First-principles data

At the DFT (r2SCAN) level, Cu substituting for Mg in MgTa2O6 (P42/mnm) (1 in 4) shows a calculated largest spacing between adjacent energy levels near the Fermi level of 1.423 eV and a calculated ε(lowest unoccupied) − ε(highest occupied) of 0.839 eV. Measurements on MgTa2O6 (P42/mnm) find an optical gap of 4.28 eV (at an unstated temperature, from the absorption edge in transmission, on a single crystal).
At the hybrid DFT (HSE06) level, InAg2AuCa4 (No. 166) shows an electronic DOS in a window of about ±0.4 eV centered on the Fermi energy of 0.450 states/eV per atom.
At the hybrid DFT (HSE06) level, YRu4P12 (Im-3) shows an electronic DOS in a window of about ±0.4 eV centered on the Fermi energy of 0.136 states/eV per atom.
According to hybrid DFT (HSE06), a neutral gold antisite on the rhodium site (11-fold site) in AuRh4Ti3 (No. 166) (32-site supercell) has an electronic DOS in a window of about ±0.4 eV centered on the Fermi energy of 0.515 states/eV per atom.
At the hybrid DFT (HSE06) level, the (11-20) surface of CaSb (R3m) (7.2 Å film) (remark: doubtful: it includes the strain energy of another functional's geometry) shows a surface energy σ of 0.73 J/m^2.
At the hybrid DFT (HSE06) level, the InPdPtZr(110) surface (No. 216) (9.3 Å thick film) shows an electronic DOS in a window of about ±0.2 eV centered on the Fermi energy of 0.472 states/eV per atom.
According to MS0, germanium replacing bismuth in BiAgMg (No. 129) (sublattice concentration 1/8) has an electronic DOS in a window of about ±0.4 eV centered on the Fermi energy of 0.229 states/eV per atom.
At the r2SCAN+rVV10 level, Ti2MoSi2 (P4/mbm) shows an electronic DOS in a window of about ±0.4 eV centered on the Fermi energy of 0.450 states/eV per atom.
According to hybrid DFT (HSE06), zircon VLuO4 has a V/N of 12.8 Å3/atom. As measured, VLuO4 (I41/amd) has a volume of 12.80 Å³/atom (298 K, diffraction).
According to hybrid DFT (HSE06), a neutral Mo vacancy in LiLa2MoO6 (P21/c) (40-atom cell, from the pure elements) has a formation enthalpy of 7.79 eV.
According to DFT (LDA), a freestanding sheet of CoTeI (No. 59) (thickness of 3 layers) has a vacuum work function of 5.32 eV.
According to rSCAN, CoAgCs2I2Cl4 (No. 12) (remark: doubtful: it includes the strain energy of another functional's geometry) has a mixing energy relative to Cs2AgCoCl6 and Cs2AgCoI6 in the P-3m1 structure of 3.510 meV/atom.
At the SevenNet-l3i5 (machine-learned potential) level, VTi3N4 (No. 221) shows a bulk modulus B of 272 GPa.
According to hybrid DFT (HSE06), phosphorus replacing sulfur (site 5 of 5) in ordered Cd0.6Zn0.4S (No. 160) (20% P doping) has a calculated largest spacing between adjacent energy levels near the Fermi level of 1.381 eV and a calculated ε(lowest unoccupied) − ε(highest occupied) of 0.000 eV.
According to hybrid DFT (HSE06), the (110) surface of MgLa2Zn (Fm-3m) (5.4 Å film) (remark: doubtful: it includes the strain energy of another functional's geometry) has a surface energy σ of 0.84 J/m^2.
At the DFT (PBEsol) level, CuCeOTe (No. 129) shows a V/N of 18.7 Å3/atom.
According to hybrid DFT (HSE06), the (11-20) surface of ScIn3GaN5 (R3m) (3.4 Å film) has a calculated VBM–CBM gap of 2.18 eV.
According to vdW-DF3-opt2, the neutral scandium self-interstitial in Sc8Se (No. 189) (27-site supercell) has an electronic DOS in a window of about ±0.4 eV centered on the Fermi energy of 1.275 states/eV per atom.
At the DFT (r2SCAN) level, Nb6IrAu (Pm-3) shows a bulk modulus B of 214 GPa.
According to PET-OMat-S (machine-learned potential), the ZnLiKTe2(100) surface (No. 119) (17.3 Å thick film) has a surface energy σ of 0.30 J/m^2.
At the LAK level, VTaNb2Ge4Sb4 (No. 107) (remark: doubtful: it includes the strain energy of another functional's geometry) shows a mixing energy relative to NbVGe2Sb2 and NbTaGe2Sb2 in the P4mm structure of 4.817 meV/atom.
At the DFT (LDA) level, a neutral iodine vacancy (site 2 of 2) in a sheet of ZrI2 (36-site supercell) (remark: doubtful: the moment doesn't fit the electron count, so bands are partly filled on this k-mesh) shows a net spin magnetisation per cell of 0.869 Bohr magnetons and a largest local magnetic moment (spin contribution) of 0.219 Bohr magnetons.
At the DFT (r2SCAN) level, ZnNi14Nb (No. 123) shows an a-axis length of 5.003 Å and a lattice constant c of 7.061 Å.
At the r2SCAN+SOC level, aluminum replacing gallium in GaB4P5 (No. 160) (sublattice concentration 1/4) shows an electronic DOS in a window of about ±0.4 eV centered on the Fermi energy of 0.066 states/eV per atom.
According to HSE12s+SOC, the AgRuScY(110) surface (No. 99) (7.0 Å thick film) has a calculated VBM–CBM gap of 0.00 eV.
At the HISS level, S substituting for Te in a sheet of Zr3Se4Te2 (25% S) shows an E_vac − E_VBM of 5.94 eV.
According to hybrid DFT (HSE06), Zn17BS18 (No. 160) (remark: doubtful) has a largest local magnetic moment (spin contribution) of 0.031 Bohr magnetons.
According to r2SCAN+D3(BJ)-ATM, magnesium replacing germanium (4-fold site) in monoclinic CaGe2O5 (12.5% Mg doping) has a net spin magnetisation per cell of 2 Bohr magnetons and a largest local magnetic moment (spin contribution) of 0.504 Bohr magnetons.
According to DFT (r2SCAN), the (010) surface of Sc3NiZn2 (Cmmm) (13.7 Å film) has a mean distance to the closest neighbouring atom of 2.723 Å, a geometric slab thickness excluding atomic radii of 11.42 Å and a min. internuclear distance of 2.566 Å.
At the hybrid DFT (HSE06) level, the (001) surface of TaNiGe (Pnma) (7.1 Å film) shows a calculated VBM–CBM gap of 0.00 eV.
At the hybrid DFT (HSE06) level, gallium replacing zinc in In2ZnSr2 (No. 12) (sublattice concentration 1/6) (remark: doubtful: it includes the strain energy of another functional's geometry) shows a substitution energy of -0.45 eV.
According to DFT (r2SCAN), titanium replacing magnesium in Bi2MgO6 (No. 136) (sublattice concentration 1/4) has a substitution energy of -2.79 eV.